DFT results

crystal; symmetry; theory; volume [Å³ per atom]; lab value
O6WY2; C2/c, #15; DFT-PBE; 13.2; O6WY2 (P212121): volume = 12.98 Å³/atom (diffraction)
FeNa2NiO4; Pc, #7; r2SCAN+U; 10.2; -
F6NbRa; R-3m, #166; DFT-r2SCAN; 16.0; -
AsCl9S13; R3, #146; r2SCAN+D4; 27.0; -
CsGeI6K; I-4, #82; r2SCAN+rVV10; 40.0; -
BaTe; Pm-3m, #221; DFT-r2SCAN; 38.2; BaTe (Fm-3m): volume = 42.62 Å³/atom (diffraction)
CrO6Pt2; C2/m, #12; r2SCAN+U; 10.8; -
La5IrPb3; P63/mcm; DFT-PBE; 33.0; -
PdRhY2; Fm-3m, #225; DFT-r2SCAN; 20.6; -
Au6Co8Pb13Th13; R3, #146; DFT-r2SCAN; 25.4; -
HfZrBr4; Pm; r2SCAN+rVV10; 24.5; -
orthorhombic perovskite LaO3Sc; -; r2SCANh; 13.3; volume = 13.31 Å³/atom (diffraction)
NaTaO3; Cmcm; DFT-r2SCAN; 11.8; NaTaO3 (Pnma): volume = 12.54 Å³/atom (diffraction)
F12K2Ra2V3; P3m1, #156; r2SCAN+rVV10; 14.8; -
MnFe2V3O12; Cc; r2SCAN+U; 10.3; -
TlAu3Se2; P21/m; r2SCAN+rVV10; 25.9; -